Simulation summary

compound	space group	system	method	theoretical smallest direct gap [eV]	expt.
h-BN	P63/mmc	+1.5% biaxial strain in the (0001) plane	HSE06@PBE	4.737	BN (hexagonal (layered), P63/mmc): smallest direct gap 6.42 eV (film, 300 K, photocurrent excitation spectroscopy)